Simulation summary

| formula | symmetry | case | measured | method | remark | result |
|---|---|---|---|---|---|---|
| trigonal Mn₃SeTe₂ | P3̄m1 | - | - | PBEsol | - | lattice constant a 3.875 Å; lattice constant c 9.514 Å |
| monoclinic Zn₃CdO₄ | Pm | Cd-site Al (Al_Cd), sublattice concentration 1/4 | - | PBEsol | - | lattice constant a 5.321 Å; lattice constant b 3.291 Å; lattice constant c 5.694 Å; mean distance from the doped site to its 4 nearest neighbours 1.796 Å; change in volume per atom -2.461 % |
| orthorhombic SnNi₈GeSi₆ | Amm2 | - | - | r2SCAN | doubtful: the k-mesh, or the interpolation on it, may be too coarse | lattice constant a 6.194 Å; lattice constant b 6.629 Å |
| HfSSe | - | two-dimensional (2D) nanosheet | - | PBE | - | lattice constant a 3.709 Å; lattice constant b 6.413 Å; height between the outermost atoms 3.241 Å |
| orthorhombic PbZr₂Si | Pmn2₁ | - | - | PBE | - | lattice constant a 3.991 Å; lattice constant b 7.511 Å; lattice constant c 5.742 Å; density 8.060 g/cm³; mean distance to the nearest neighbour 2.771 Å; shortest distance between two atoms 2.721 Å |
| cubic disilver oxide | - | - | a = 4.74 Å (C3 (cuprite type), diffraction), density 7.22 g/cm³ (cubic, 298 K) | PBEsol | - | lattice constant a 4.707 Å; density 7.382 g/cm³; mean distance to the nearest neighbour 2.038 Å; mean distance from O to its 4 nearest neighbours 2.038 Å |
| trigonal Zn₂Cd₂S₃Te | P3m1 | Zn-site In (In_Zn) (next to 4 S), dopant: In, 25% | - | r2SCAN | - | lattice constant a 4.156 Å; lattice constant c 13.89 Å; mean distance from the doped site to its 4 nearest neighbours 2.633 Å; change in volume per atom 5.649 % |
| orthorhombic InS | Pnnm | - | a = 4.451, b = 10.65, c = 3.946 Å (orthorhombic, single crystal, 275 K, single-crystal X-ray diffraction, on the paper's own axes), density 5.2 g/cm³ (orthorhombic, 298 K) | PBEsol | - | lattice constant a 4.376 Å; lattice constant b 10.68 Å; lattice constant c 3.951 Å; density 5.283 g/cm³; mean distance to the nearest neighbour 2.517 Å; mean distance from S to its 3 nearest neighbours 2.555 Å |